Simulation summary

- Pt$_{8}$SiGe$_{3}$ (space group P4/mmm): PET-OMAD-S (machine-learned potential) volume per atom 16.1 Å^3/atom
- Mn3Ti2NbP6 (space group P-31m): DFT (PBE) volume per atom 14.5 Å^3/atom
- HfTa$_{3}$WC$_{5}$ (space group Imm2): DFT (PBEsol) volume per atom 11.0 Å^3/atom
- γ-TeO$_{2}$: SevenNet-0+D3(BJ) (machine-learned potential) volume per atom 15.2 Å^3/atom [measured: volume = 15.23 Å³/atom (diffraction)]
- Li4BrCl3 (space group Pm-3m): DFT (PBE) volume per atom 18.3 Å^3/atom
- Cs$_{2}$HgTeS (space group Pmc2$_{1}$): DFT (PBEsol) volume per atom 41.2 Å^3/atom
- Zn$_{5}$S$_{3}$Se$_{2}$ (space group C2): DFT (PBEsol) volume per atom 20.4 Å^3/atom
- Zr2Si (space group I4/mcm): DFT (PBEsol) volume per atom 18.8 Å^3/atom [measured: volume = 19.39 Å³/atom (diffraction)]
- CuPt-ordered GaAlAs2 (space group R3m): PET-OMAD-S+D3(BJ) (machine-learned potential) volume per atom 22.1 Å^3/atom
- CoFe2 (space group Cmmm): MEAM (force field) volume per atom 11.7 Å^3/atom
- Se (space group Pbam): DFT (PBEsol) volume per atom 22.1 Å^3/atom [measured: Se (P21/c): volume = 29.25 Å³/atom (150 K, diffraction)]
- In$_{3}$AlP$_{3}$Sb (space group Amm2): PET-MAD-S 1.6 (machine-learned potential) volume per atom 26.5 Å^3/atom
- SnSiO4 (space group C2221): vdW-DF2 volume per atom 16.0 Å^3/atom
- KHg$_{2}$ (space group Imma): MACE-MPA-0 (machine-learned potential) volume per atom 34.5 Å^3/atom [measured: volume = 30.55 Å³/atom (diffraction)]
- AlB$_{2}$N$_{3}$ (space group Cc): r2SCAN meta-GGA volume per atom 8.9 Å^3/atom
- LiPbN (space group P42/mmc): vdW-DF-C09 volume per atom 17.2 Å^3/atom
- CdInAlO4 (space group R3m): DFT (PBE) volume per atom 12.7 Å^3/atom
- Sc2AlN3 (space group C2/m): DFT (PBE) volume per atom 10.5 Å^3/atom
- Co$_{2}$GaAs (space group P2$_{1}$): DFT (PBE) volume per atom 12.6 Å^3/atom
- hcp Zn (space group P63/mmc): MACE-MPA-0 (machine-learned potential) volume per atom 15.2 Å^3/atom [measured: volume = 15.21 Å³/atom (diffraction)]
- InGaNSb (space group Cm): rVV10 volume per atom 21.6 Å^3/atom
- C40 TaSi2 (space group P6422): PET-OMAD-S (machine-learned potential) volume per atom 14.3 Å^3/atom [measured: volume = 14.47 Å³/atom (diffraction)]
- K2PtCl6-type Rb$_{2}$WCl$_{6}$: r2SCAN meta-GGA volume per atom 27.4 Å^3/atom [measured: volume = 27.42 Å³/atom (293 K, diffraction)]
- Y$_{2}$InAlO$_{6}$ (space group R3): r2SCAN meta-GGA volume per atom 12.0 Å^3/atom